DFT results

DFT (r2SCAN) run on BiInCs₂ (I4₁cd, No. 110) finished: theoretical density = 5.03 g/cc, E_compound − E_competing phases = 73 meV per atom, atomisation energy per atom = 1.93 eV per atom
DFT (r2SCAN) run on CuMnVO6 (P3) finished: highest magnetic moment on any atom = 2.18 Bohr magnetons, saturation magnetization = 0.14 T, energy gain of the FM state over the most stable alternative spin configuration = -188 meV per magnetic atom
DFT (r2SCAN) run on NaAgO2 (P21/c) finished: ΔH_f = -0.76 eV per atom
HSE06 under pressure (with r2SCAN+rVV10's cells and pressures) run on KCs₂P₇ (Cm, No. 8) finished: volume deformation potential a_V of the smallest direct HSE06 gap = 1.24 eV
DFT (r2SCAN) run on VAg₂O₄ (Imma, No. 74) finished: total magnetic moment per atom = 0.00 μ_B/atom
r2SCAN+U run on Mn₅LiO₈ (C2/m, No. 12) finished: ΔH_f = -2.04 eV per atom
hybrid DFT (HSE06) run on Bi₃O₄I (C2/c, No. 15) finished: theoretical smallest direct band-gap energy E_g,dir = 3.47 eV
DFT (r2SCAN) run on RuCsSe₂ (Fddd, No. 70) finished: theoretical density = 5.00 g/cc, E_compound − E_competing phases = 47 meV per atom, atomisation energy per atom = 3.74 eV per atom
DFT (r2SCAN) run on Be₂LiBC₂ (I4/mmm, No. 139) finished: volume per atom = 8.3 Å³ per atom
DFT (r2SCAN) run on NbKSe₃ (P2₁, No. 4) finished: ΔH_f = -1.10 eV per atom
DFT (r2SCAN) run on AgCu₄Zr (F-43m, No. 216) finished: ΔH_f = -0.16 eV per atom
DFT (r2SCAN) run on Ca₅Si₃ (I4/mcm, No. 140) finished: total magnetic moment per atom = 0.00 μ_B/atom
DFT (r2SCAN) run on MoNaSi₂O₆ (I4₁/acd, No. 142) finished: volume per atom = 13.2 Å³ per atom
r2SCAN+rVV10 run on SnBaSiS₄ (P2₁, No. 4) finished: volume per atom = 25.2 Å³ per atom
DFT (r2SCAN) run on zinc-blende ZnS finished: volume per atom = 19.6 Å³ per atom [experiment: volume 19.78 Å³/atom (diffraction)]
DFT (PBE) run on Ta₃FeO₂ (Cmcm, No. 63), ISPIN = 1 finished: ΔH_f = -0.92 eV per atom